Calculated properties

YMoN3 [Pmc21]; r2SCAN+SOC; theoretical E$_{g}$ 1.25 eV
ordered W$_{0.5}$Mo$_{0.5}$Se$_{2}$ [No. 8], at 6 GPa; r2SCAN+D3(BJ) (remark: without LO-TO splitting); highest phonon wavenumber at q = 0 (without LO–TO splitting) 352 1/cm
Ba$_{2}$NbO$_{6}$Sn [No. 225]; DFT-r2SCAN; density of states within about 0.4 eV of the Fermi energy 0.202 states/eV per atom
AlInPSb [No. 160], -3.6% biaxial strain in the (0001) plane; DFT-r2SCAN; (0001) out-of-plane strain 2.037 %
cubic boron nitride, +3.6% uniaxial strain along [111]; non-SCC DFTB (tight binding); E$_{strained}$ − E$_{unstrained}$ 14.62 meV per atom; uniaxial stress (+ tensile, − compressive) 18.84 GPa
V2NbFe [Fm-3m]; SevenNet-0 (machine-learned potential); atomic volume 13.5 Å³/atom
La$_{3}$RuSb [No. 221]; DFT-HSE06; theoretical E$_{g}$ 0.00 eV
K$_{2}$O$_{3}$Pd [No. 12]; DFT-r2SCAN; CBM effective mass 2.38 m₀
Cr2Mn3Al [P4/mmm], +3% biaxial strain in the (001) plane, other dimensions held; HSEsol; theoretical E$_{g}$ 0.00 eV
F$_{3}$Pb [No. 225]; vdW-DF; ΔE$_{f}$ -2.17 eV atom⁻¹
SnTaV$_{2}$ [No. 63]; PET-OMat-S (machine-learned potential) (remark: without LO-TO splitting); highest phonon wavenumber at q = 0 (without LO–TO splitting) 272 1/cm
ordered AlP$_{0.4}$As$_{0.6}$ [No. 119], at 6 GPa; WC; atomic volume 20.5 Å³/atom
HgSe$_{3}$TeZn$_{3}$ [No. 25]; DFT-PBEsol; lowest optical phonon frequency at Γ (imaginary shown as negative) 28.49 1/cm
CuGa$_{4}$Ir [No. 97]; DFT-HSE06; theoretical E$_{g}$ 0.00 eV
CoNiCu [P4mm]; vdW-DF-cx; density of states within about 0.2 eV of the Fermi energy 1.116 states/eV per atom; spin polarization around the Fermi energy -65.58 %; largest atomic spin magnetic moment 1.658 μB
InRu$_{3}$Sc$_{2}$ [No. 65]; PET-MAD-S 1.6 (machine-learned potential); shear modulus (VRH average) 67.90 GPa; E$_{VRH}$ 176.8 GPa; Poisson's ratio (Hill) 0.301; longitudinal wave speed c$_{L}$ in a polycrystal 5.266 km s⁻¹; S-wave velocity of the polycrystalline material 2.807 km s⁻¹; Debye temperature Θ$_{D}$ from the average sound velocity 368.1 K
AgZnVSO3 [P1]; DFT-PBEsol; lowest optical phonon frequency at Γ (imaginary shown as negative) 51.62 1/cm
MoCuZn2 [P4/mmm]; DFT-PBEsol; lowest optical phonon frequency at Γ (imaginary shown as negative) 112.4 1/cm
GaIn$_{2}$N$_{3}$ [No. 44]; GFN1-xTB (tight binding); atomic volume 15.6 Å³/atom
Al$_{2}$MgSe$_{4}$ [No. 111]; DFT (LDA) (remark: doubtful); directional harmonic mean hole mass ⟨1/m$_{h}$*⟩⁻¹ 0.805 m₀
Al$_{2}$N$_{6}$Sc$_{3}$Y [No. 164]; vdW-DF2; atomic volume 11.5 Å³/atom
Ge$_{3}$STe$_{5}$ [No. 156]; r2SCAN+rVV10; lowest optical phonon frequency at Γ (imaginary shown as negative) -41.85 1/cm
KCoO2 [P4/nmm], +2% biaxial strain in the (001) plane; DFT-r2SCAN (remark: not the ground state; doubtful: two programs disagree under PBEsol; without LO-TO splitting); highest phonon wavenumber at q = 0 (without LO–TO splitting) 781 1/cm
NiSi (nickel monosilicide) [No. 71]; HISS (remark: doubtful: it relaxed to a cell whose proportions differ from the given one's by over 8%); theoretical E$_{g}$ 0.00 eV [measured: NiSi (Pnma): band gap 0 eV (metallic, no gap)]
Cu$_{5}$Pt [No. 189]; DFT-PBEsol; lowest optical phonon frequency at Γ (imaginary shown as negative) 100.0 1/cm; ab-plane electron-phonon resistivity at 300 K 3.438 micro-ohm cm; ρ$_{ph}$(300 K) along c 4.271 micro-ohm cm; electron-phonon coupling constant λ 0.159; electronic mean free path at T = 300 K 24.41 nm
AlB$_{3}$P$_{2}$Sb$_{2}$ [No. 35]; PET-OMAD-S (machine-learned potential); shear modulus (VRH average) 54.36 GPa; E$_{VRH}$ 138.5 GPa; Poisson's ratio (Hill) 0.274; Vickers hardness (empirical model) 8.208 GPa; longitudinal wave speed c$_{L}$ in a polycrystal 6.197 km s⁻¹; S-wave velocity of the polycrystalline material 3.458 km s⁻¹
In2Ga2S3Se [R3m]; rev-vdW-DF2; theoretical direct gap E$_{g}$,dir 0.761 eV
NbPt$_{3}$ [No. 123], on the lattice of MoPt3; DFT-PBEsol; density of states within about 0.2 eV of the Fermi energy 0.722 states/eV per atom; ⟨v$_{F}$⟩ 6.079 10⁵ m/s
ClI$_{2}$Y [No. 12]; mBEEF; directional harmonic mean hole mass ⟨1/m$_{h}$*⟩⁻¹ 1.219 m₀
NbNi2Sn [Fm-3m]; rMS-RPBEl; atomic volume 14.5 Å³/atom [measured: volume 14.74 Å³/atom (diffraction)]
F$_{6}$FeIn [No. 2], -1% uniaxial strain along [11-20]; DFT-PBEsol; frequency of the highest optical mode at Γ in the computed cell 591.5 1/cm; largest atomic spin magnetic moment 4.039 μB; E$_{strained}$ − E$_{unstrained}$ 0.116 meV per atom; uniaxial stress (+ tensile, − compressive) -0.271 GPa
AgV [No. 129]; HISS; lowest optical phonon frequency at Γ (imaginary shown as negative) -67.14 1/cm